Calculated properties

When In3BP3As [R3m] is calculated with LDA, the average volume per atom is 22.1 Å³ per atom.
We ran r2SCAN on KInSTe [Cc] and found that its average volume per atom is 34.4 Å³ per atom.
We ran r2SCAN+SOC on tetragonal Pd2Y3Zn [P4/mmm] and found that its average volume per atom is 21.7 Å³ per atom.
We ran vdW-DF3-opt2 on orthorhombic cesium lead bromide (under uniaxial strain of -0.8% in the [001] direction) and found that its average volume per atom is 36.8 Å³ per atom. Experiment gives unstrained CsPbBr3 (Pnma) a volume of 39.66 Å³/atom (293 K, diffraction).
When orthorhombic At2Cs2KNaO [Immm] is calculated with PBEsol, the average volume per atom is 38.4 Å³ per atom.
When trigonal AlBNP [P3m1] (under biaxial strain of -1.5% in the (0001) plane) is calculated with PBEsol, the average volume per atom is 11.1 Å³ per atom.
When tetragonal LaLuS2 [P4/mmm] is calculated with rev-vdW-DF2, the average volume per atom is 22.4 Å³ per atom.
We ran r2SCAN-L on cubic ordered MgTe0.25Se0.75 [Pm-3m] and found that its average volume per atom is 21.8 Å³ per atom.
When tetragonal SnTa2 [I4/mmm] is calculated with PBEsol, the average volume per atom is 18.7 Å³ per atom.
We ran PET-OMAD-S (machine-learned potential) on MgZrCuAg [F-43m] and found that its average volume per atom is 17.2 Å³ per atom.
When zinc-blende mercury telluride (pressurized to 8 GPa) is calculated with BLYP, the average volume per atom is 33.3 Å³ per atom. In experiments on HgTe (F-43m) at ambient pressure, the volume is 33.50 Å³/atom (diffraction).
We ran PBEsol on HfZrO4 [Pmn21] (+3% uniaxial strain along [100]) and found that its average volume per atom is 10.0 Å³ per atom.
When orthorhombic AgBaCaIrN [Imma] (under biaxial strain of -1% in the (001) plane) is calculated with BEEF-vdW, the average volume per atom is 23.1 Å³ per atom.
We ran r2SCAN on monoclinic Ga2N6ScZr3 [C2/m] and found that its average volume per atom is 11.4 Å³ per atom.
When monoclinic ordered Mg0.25Hg0.75S0.25Se0.5Te0.25 [Cm] (under biaxial strain of +1.2% in the (100) plane) is calculated with r2SCAN, the average volume per atom is 29.6 Å³ per atom.
When cubic AuPd6Pt [Fm-3m] is calculated with PBEsol, the average volume per atom is 14.9 Å³ per atom.
We ran PBEsol on orthorhombic Ca2Pd2Zn [Immm] and found that its average volume per atom is 20.7 Å³ per atom.
When tetragonal AuNaS2 [P4/mbm] is calculated with PBEsol+D3(BJ), the average volume per atom is 19.6 Å³ per atom.
When tetragonal Al5CoLa [P4/mmm] is calculated with MACE-MPA-0 (machine-learned potential), the average volume per atom is 18.4 Å³ per atom.
We ran PET-OMat-S (machine-learned potential) on rhombohedral AlCo3Sc2 [R-3m] and found that its average volume per atom is 14.3 Å³ per atom.
When triclinic F5N2P [P1] is calculated with BEEF-vdW (remark: doubtful), the average volume per atom is 16.6 Å³ per atom.
We ran PBEsol on NbIrZn [P-62m] and found that its average volume per atom is 15.0 Å³ per atom.
We ran HSE06 on monoclinic Bi2F8Zn [C2/m] and found that its average volume per atom is 14.8 Å³ per atom.
When hexagonal C2SiTi [P6_3mc] (pressurized to 20 GPa) is calculated with PBEsol, the average volume per atom is 10.5 Å³ per atom.
We ran PBEsol on CaMg3Bi2N6 [P1] and found that its average volume per atom is 15.3 Å³ per atom.
We ran HSE06 on tetragonal ordered Zn0.5Mg0.5S [P4/mmm] and found that its average volume per atom is 17.0 Å³ per atom.
When GeC [R-3m] is calculated with OFR2, the average volume per atom is 12.3 Å³ per atom.
When cubic InRh2Zn [Fm-3m] is calculated with HSE06, the average volume per atom is 14.9 Å³ per atom.
We ran PBEsol on tetragonal ordered LiGa0.5Al0.5O2 [I-4] and found that its average volume per atom is 10.4 Å³ per atom.
We ran LAK on orthorhombic ordered MgTe0.75Se0.25 [Pmm2] and found that its average volume per atom is 32.4 Å³ per atom.
When tetragonal CdNaRbS2 [I-4m2] is calculated with PBEsol, the average volume per atom is 25.8 Å³ per atom.
When VCo [Cmmm] is calculated with SevenNet-l3i5 (machine-learned potential) (remark: doubtful: it relaxed to a cell whose proportions differ from the given one's by over 8%), the average volume per atom is 11.6 Å³ per atom.